Calculated properties

Within rSCAN, ordered Al0.5Ga0.5P (#115) is found to have a V/N of 21 Å³/atom.
Within PET-OMat-S+D3(BJ) (machine-learned potential), InGa5Se4S2 (#8) is found to have a V/N of 24 Å³/atom.
Within SevenNet-0 (machine-learned potential), perovskite sodium antimonate is found to have a V/N of 12 Å³/atom. In experiments on NaSbO3 (Pnma), the volume is 11.21 Å³/atom (diffraction).
Within PBE+D3(BJ), tetradymite-type Sb2SeTe2 is found to have a V/N of 30 Å³/atom. Measurements on it find a volume of 30.32 Å³/atom (302 K, diffraction).
Within PBE, YbZrSi2 (#38) is found to have a V/N of 20 Å³/atom.
Within PET-OMAD-S (machine-learned potential), HfSnS4 (#74) is found to have a V/N of 23 Å³/atom.
FeNiB2 (#31) was studied in PBE, where its V/N equals 8 Å³/atom.
S (sulfur) (#55) was studied in rev-vdW-DF2, where its V/N equals 21 Å³/atom. In the lab, S (Fddd) shows a volume of 25.32 Å³/atom (diffraction).